We ran DFT (PBEsol) on AgAuS4SiZn (I-4, #82) and found that its m_e* is 0.15 m_0.
When C7Lu5Mn2 (Cmmm, #65) is calculated with DFT (PBE), the lattice parameter a is 7.652 Å, the b-axis length is 13.97 Å and the cell parameter along the c axis is 3.363 Å.
When TiNi7 (P-6m2) is calculated with EAM (force field), the V/N is 11.7 Å3/atom.
When BiNiPd6 (P4/mmm, #123) is calculated with PET-OMat-S (machine-learned potential), the V/N is 16.0 Å3/atom.
We ran optB88-vdW on Li2InGaSe4 (I-42m) and found that its m_h* (harmonic average over directions) is 0.322 m_0.
We ran PET-OMat-S (machine-learned potential) on ScPdAs2 (P4/nmm) and found that its compression modulus is 93 GPa.
When CrFe5Pd (R3m, #160) is calculated with SOGGA11, the density of states within about 0.2 eV of the Fermi energy is 1.566 states/eV per atom, the spin polarization near the Fermi level is 10.61 % and the maximum local spin moment is 2.040 μ_B.
When alpha-CO (P213, #198) (under 0.5 GPa pressure) is calculated with DFT-LDA, the calculated smallest direct gap is 5.648 eV.
We ran r2SCAN meta-GGA on PtS4Sn (Pma2, #28) and found that its m_h* (harmonic average over directions) is 0.909 m_0 and its ΔE relative to the Imma configuration is -13.74 meV atom⁻¹.
We ran r2SCAN meta-GGA on delafossite CuGaO2 (R-3m) (+2.25% shear strain between [1-100] and [0001]) and found that its strain energy is 0.541 meV atom⁻¹ and its shear stress is 0.691 GPa.
We ran SOGGA on CoNi3S4 (P-43m, #215) and found that its calculated band gap is 0.00 eV.
When PbTe6Zn5 (P3m1, #156) is calculated with r2SCAN meta-GGA, the V/N is 31.0 Å3/atom.
When Li2RbTe2Tl (P4mm, #99) (at the lattice parameters of CsRbLi2Te2) is calculated with DFT (PBEsol), the mean nearest-neighbour (NN) spacing is 3.047 Å and the mean Tl-site bond distance (CN = 14) is 3.849 Å.
When SnCd3S4 (Pm) is calculated with HSE06 hybrid DFT, the calculated band gap is 1.58 eV.
When AgBaGa3 (I4mm, #107) is calculated with DFT (PBEsol), the lattice parameter a is 4.496 Å, the cell parameter along the c axis is 11.01 Å, the mass density is 6.784 g/cm^3 and the mean nearest-neighbour (NN) spacing is 2.799 Å.
Measurements on unstrained Sb2SeTe2 (R-3m) find a band gap of 0.34 eV (296 K, optical transmission). When tetradymite-type Sb2SeTe2 ((11-20) biaxial strain, ε = -3%) is calculated with rVV10, the calculated band gap is 0.00 eV.
We ran r2SCAN meta-GGA on AlCuTe2 (P42/m, #84) and found that its m_h* (harmonic average over directions) is 0.773 m_0, its G_VRH is 5.28 GPa, its E_VRH is 13.52 GPa, its elastic tensor component C11 is 16.53 GPa and its elastic tensor component C12 is 8.97 GPa.
We ran GW (G0W0@PBE) on AgS2Sb (Pnma, #62) and found that its strong optical absorption onset E_onset at 10 μm⁻¹ is 2.354 eV, its reflectance R at λ = 589 nm is 34.61 %, its real part of the complex refractive index at 589 nm is 3.856, its imaginary refractive index (589 nm) is 0.076, its real part of the complex refractive index at 193 nm is 1.911 and its imaginary refractive index (193 nm) is 1.755.
We ran HSE06 hybrid DFT on Ag3Cd (Pm-3m, #221) and found that its density of states within about 0.2 eV of the Fermi energy is 0.222 states/eV per atom and its mean Fermi speed is 16.17 10⁵ m/s.
When La2MgO6Zr (R-3, #148) ((0001) biaxial strain, ε = +0.5%) is calculated with r2SCAN meta-GGA, the V/N is 13.2 Å3/atom.
When La4O12Ti3 (R-3, #148) ([11-20]–[1-100] shear strain: +5.4%) is calculated with r2SCAN meta-GGA, the m_h* (harmonic average over directions) is 1.285 m_0, the strain energy is 10.62 meV atom⁻¹ and the shear stress is 5.121 GPa.
We ran OFR2 on TiWMoSe6 (P3m1) (remark: doubtful: it includes the strain energy of another functional's geometry) and found that its enthalpy of formation is -0.80 eV per atom.
When CV2 (P-3m1, #164) is calculated with DFT-LDA, the density of states within about 0.2 eV of the Fermi energy is 0.597 states/eV per atom and the mean Fermi speed is 2.088 10⁵ m/s.
We ran GAM on CaNO2V (I4/mcm, #140) (at the lattice parameters of CaTaNO2) and found that its density of states within about 0.2 eV of the Fermi energy is 0.288 states/eV per atom.
When Pb3Se4Sn (C2/m, #12) (under 3 GPa pressure) is calculated with HSE06 hybrid DFT, the lattice parameter a is 14.14 Å, the b-axis length is 4.258 Å, the cell parameter along the c axis is 7.383 Å, the mass density is 8.014 g/cm^3, the mean nearest-neighbour (NN) spacing is 2.990 Å and the shortest Pb nearest-neighbour distance is 3.021 Å.
When HfMnNSn (Cmcm, #63) is calculated with HISS, the density of states within about 0.2 eV of the Fermi energy is 0.428 states/eV per atom.
When HfGeO4 (I41/a) is calculated with r2SCAN meta-GGA, the calculated band gap is 4.94 eV.
We ran PET-OMat-S (machine-learned potential) on AuNi2Zn (I4/mmm, #139) ((001) biaxial strain, ε = -0.75%) and found that its strain energy is 0.505 meV atom⁻¹ and its average in-plane stress (σ_xx + σ_yy)/2 (tensile > 0) is -0.799 GPa.
We ran HSE06 hybrid DFT on Au8BiIn2 (P-1, #2) and found that its calculated band gap is 0.00 eV.
When K4OBr2 (I4/mmm) (+2% uniaxial strain along [110]) is calculated with DFT (PBEsol), the strain energy is 0.743 meV atom⁻¹ and the uniaxial stress (+ tensile, − compressive) is 0.414 GPa.
We ran PET-MAD-S 1.6 (machine-learned potential) on CdGa4P4Se (R3m, #160) and found that its elastic tensor component C44 is 33.62 GPa, its ν_VRH is 0.261, its v_L (polycrystal) is 5.239 km s⁻¹, its isotropic aggregate V_S is 2.980 km s⁻¹ and its θ_D from the mean sound velocity is 354.0 K.
When Au ((111) biaxial strain, ε = -0.75%) is calculated with MVS, the density of states within about 0.2 eV of the Fermi energy is 0.257 states/eV per atom and the mean Fermi speed is 14.84 10⁵ m/s.